Simulation summary

| crystal | space group | theory | result | measured |
|---|---|---|---|---|
| Cu3(PO4)2 | P-1 | HSE | sizes of the largest moments within atomic spheres (Cu) 0.79 μB | ordered moment = 0.68 μB (for Cu) |
| Bi2NiMnO6 | C2/c | HSE | sizes of the largest moments within atomic spheres (Mn) 2.72 μB; sizes of the largest moments within atomic spheres (Ni) 1.69 μB | - |